When CdS (F-43m) is measured, the band gap is 2.42 eV (sphalerite, 298 K). Within HSE, cubic cadmium sulfide in F-43m, #216 is found to have a calculated band gap of 1.87 eV.
double perovskite cesium sodium yttrium fluoride was studied in HSE, where its calculated band gap equals 9.36 eV.
ordered AlP0.5As0.5 in P-4m2, #115 was studied in GW (G₀W₀@PBE), where its calculated band gap equals 2.09 eV.
ScAuO2 in P63/mmc, #194 was studied in AM05, where its calculated band gap equals 1.81 eV.
Within GGA-PBE, CuMgAs in P4/nmm, #129 (cell parameters taken from NaMgAs) is found to have a calculated band gap of 0.00 eV.
In experiments on unstrained NiS (hexagonal NiAs-type, low-temperature phase, P63/mmc), the band gap is 0.15 eV (single crystal, optical reflectivity). Within GGA-PBEsol, α-nickel(II) sulfide in P63/mmc, #194 (-2.4% strain applied along the [1-100] axis) is found to have a calculated band gap of 0.00 eV.
As measured, unstrained CdF2 (cubic fluorite, Fm-3m) has a band gap of 8.0 eV. Within HSE06@PBE, fluorite cadmium fluoride in Fm-3m, #225 (-3% strain applied along the [001] axis) is found to have a calculated band gap of 5.14 eV.
In the lab, In0.5Al0.5P (alloy, F-43m) shows a smallest direct gap of 2.61 eV (film, 6e+17 carriers per cm³, p-type cladding layer in laser structure, photoreflectance). ordered In0.5Al0.5P in P3m1, #156 (cell parameters taken from GaAlP2) was studied in HSE06@PBE, where its calculated band gap equals 2.04 eV.